First-principles data

We ran revM11 on orthorhombic Ba₃CdO₄ in #65 and found that its calculated Eg (direct) is 8.260 eV.

When hexagonal PbGeTeO₆ in #188 (in the unit cell of BaGeTeO₆) is calculated with HSE06, the calculated Eg (direct) is 4.200 eV.

As measured, Kr (solid, Fm-3m) has a band gap of 11.61 eV. We ran rVV10 on cubic krypton in #229 and found that its calculated Eg (direct) is 6.743 eV.

When triclinic C₆H₂₂Br₄N₂Sn in #2 (at p = 3 GPa) is calculated with HSE06+D3(BJ), the calculated Eg (direct) is 5.381 eV and the directionally averaged hole effective mass (harmonic mean) is 2.206 m_e.

When orthorhombic Lu₂S₂Te in #71 is calculated with r²SCAN, the calculated Eg (direct) is 2.431 eV.

We ran HSE06 on Al4As3Sb in R3m and found that its calculated Eg (direct) is 1.496 eV and its directionally averaged hole effective mass (harmonic mean) is 0.271 m_e.

We ran LC-ωPBE on orthorhombic CdMgSeTe in #31 and found that its calculated Eg (direct) is 6.656 eV.

We ran rev-vdW-DF2 on trigonal Ga₃Se₂S in #156 (biaxially strained by -1.5% in the (0001) plane) and found that its calculated Eg (direct) is 1.099 eV.

When triclinic InGa₃Al₂As₂Sb₄ in #1 is calculated with LDA (remark: doubtful: the gap is so narrow that the bands may be crossed or inverted), the calculated Eg (direct) is 0.135 eV.

As measured, FeSi (P213) has a smallest direct gap of 0.07 eV (cubic FeSi (B20), single crystal, 7 K, spectroscopic ellipsometry). We ran HISS on naquite (iron monosilicide) and found that its calculated Eg (direct) is 2.004 eV.

When a freestanding sheet of ordered GeSe₀.₅Te₀.₅ (+1.5% uniaxial strain along the shortest lattice vector) is calculated with GW (G0W0 from r²SCAN), the calculated Eg (direct) is 1.162 eV.

We ran HSE06 on rhombohedral Y₃SbO₆ in #148 and found that its calculated Eg (direct) is 3.168 eV.

We ran DD-RSH-CAM on XeF3 in P21/c and found that its calculated Eg (direct) is 8.021 eV.

When orthorhombic LaSO in #64 is calculated with r²SCAN+rVV10, the calculated Eg (direct) is 2.382 eV.

We ran vdW-DF3-opt2 on tetragonal Rb₂GeBr₂I₂ in #139 ((001) biaxial strain, ε∥ = +2%, ε⊥ = 0) and found that its calculated Eg (direct) is 1.444 eV.

As measured, ZnS (β, F-43m) has a band gap of 3.6 eV (0 K). When trigonal zinc(II) sulfide in #156 is calculated with HSE06, the calculated Eg (direct) is 3.311 eV.